Simulation summary

With r²SCAN, we obtain for the actinium aluminum carbide Ac<sub>3</sub>AlC in Pm-3m a formation energy per atom of -0.10 eV per atom.
Calculations on full-Heusler BiDyPd2 (compare: mixture) with PBE against the same mixture yield a ΔE<sub>PBE</sub> vs. competing-phase mixture of 79 meV atom⁻¹.
With r²SCAN, we obtain for KReO<sub>4</sub> (potassium perrhenate) in P2<sub>1</sub>/m a magnetic moment per atom of 0.00 Bohr magnetons per atom.
With r²SCAN, we obtain for K<sub>3</sub>BAs<sub>2</sub> in C2/c a pressure derivative of the average refractive index (dn/dP) of 18.85 10⁻³ per GPa, a maximum stress-optic coefficient of 89.82 per TPa, a highest AO figure of merit for longitudinal acoustic waves of 21.51 10⁻¹⁵ s³/kg and a largest Brillouin scattering figure of merit n⁷p²/ρv of 1452.5 10⁻⁹ m² s/kg.
Calculations on LiNiZn in Cmmm with r²SCAN yield a crystal density of 6.03 g/cc, an energy relative to competing phases of 41 meV atom⁻¹, an E<sub>coh</sub> of 2.71 eV per atom and a DOS at the Fermi level of 0.29 per eV per atom.
Calculations on InI in Cmcm with HSE06+D3 yield a calculated minimum direct band gap of 1.48 eV and a crystal density of 5.79 g/cc. Experiment gives it a density of 5.31 g/cm³ (orthorhombic, 298 K).
With phonons alone in r2SCAN, at 300 K, we obtain for CaSiH in Cmcm a r2SCAN electron mean free path at 300 K of 7.1 nm.
With HSE, we obtain for Be2AlTe2Cl3 in C2 a calculated bandgap of 4.36 eV.
With an optimally tuned hybrid with spin-orbit coupling, we obtain for TlInS2 in R-3m a calculated bandgap of 1.27 eV. When TlInS2 (monoclinic layered, C2/c) is measured, the band gap is 2.23 eV (300 K, optical measurements).
With r²SCAN, we obtain for intermetallic ErMgGa<sub>3</sub> in Imma a formation energy per atom of -0.48 eV per atom.
Calculations on Hg<sub>3</sub>As<sub>4</sub>O<sub>12</sub> in P-31m with r²SCAN yield a conduction-band density of states effective mass of 0.23 m0, a minimum directional electron effective mass of 0.18 m0, a maximum directional electron effective mass of 0.26 m0, a CB to CB+1 separation ΔE at the CBM k-point of 2.43 eV, a hole density-of-states effective mass of 2.82 m0 and a smallest principal effective mass of holes of 0.61 m0.
With anisotropic Eliashberg theory in PBEsol, we obtain for intermetallic Ra<sub>3</sub>Au in R-3c an anisotropic Eliashberg T<sub>c</sub> of 0.0 K.
Calculations on the lithium lutetium fluoride Li<sub>3</sub>LuF<sub>6</sub> in R3 (gap: HSE06, wavelength: 589, thickness: 500) with r2SCAN+rVV10 with independent particles and HSE06's gap, where absorption reaches 1 per μm yield an E(α = 1 μm⁻¹) of 9.91 eV.
Calculations on Ti2SnC MAX phase in P63/mmc with GGA-PBEsol yield a magnetic moment per atom of 0.00 Bohr magnetons per atom.
With r²SCAN, we obtain for Chevrel phase InMo6Se8 in R-3 an rms Fermi velocity of 1.50 10⁵ m/s and a maximum-to-minimum plasma frequency ratio of 1.10.
With DFT-LDA, we obtain for the magnesium manganese boride MgMnB<sub>4</sub> in Cmmm a reflectivity at 58.4 nm (TDDFT) of 26.3 %, a reflectivity at 30.4 nm (TDDFT) of 0.61 %, a TD-DFT optical penetration depth δ<sub>p</sub> at λ = 58.4 nm of 10.0 nm and a TD-DFT optical penetration depth δ<sub>p</sub> at λ = 30.4 nm of 46.2 nm.
Calculations on monoclinic TbRb$_{3}$F$_{6}$ in #14 with r²SCAN yield a crystal density of 4.20 g/cc and an energy relative to competing phases of 18 meV atom⁻¹.
Calculations on intermetallic CuBe<sub>2</sub> in Fd-3m with r²SCAN yield an electrical resistivity due to phonon scattering at 300 K in the direction of highest conductivity, calculated with r²SCAN of 4.78 μΩ·cm, a r2SCAN electrical resistivity anisotropy ratio (max/min) of 1, a Ziman resistivity ρ<sub>e</sub>-ph at T = 77 K (r²SCAN) of 0.32 μΩ·cm, a r2SCAN phonon-limited TCR at 300 K of 0.484 % per K, a τ<sub>Drude</sub> (300 K, r2SCAN) of 29.5 fs and a plasma energy ħω_p (r2SCAN) of 5.89 eV.
With r²SCAN, we obtain for Ti(SCN)<sub>2</sub>Cl<sub>2</sub> in P-1 an ε<sub>inf</sub> of 5.46.
With r²SCAN, we obtain for the mercury lead selenide Hg<sub>24</sub>Pb<sub>17</sub>Se<sub>11</sub> in P4/mmm a crystal density of 10.57 g/cc, an E<sub>coh</sub> of 1.93 eV per atom and a DOS at the Fermi level of 0.277 per eV per atom.
With r²SCAN, we obtain for KICl<sub>4</sub> (potassium tetrachloroiodate) in I4/mcm a crystal density of 2.66 g/cc, an energy relative to competing phases of -59 meV atom⁻¹ and an E<sub>coh</sub> of 2.21 eV per atom.
With r2SCAN+rVV10, we obtain for P<sub>4</sub>O<sub>7</sub>S in Pmc2<sub>1</sub> a formation energy per atom of -1.72 eV per atom.
With r2SCAN+rVV10, we obtain for LaOBr2 in C2/m a calculated Kane energy at the minimum direct band gap of 0.00 eV.
With r²SCAN, we obtain for ScPS<sub>4</sub> (scandium thiophosphate) in P-1 a r2SCAN-calculated ε<sub>inf</sub> of 5.43.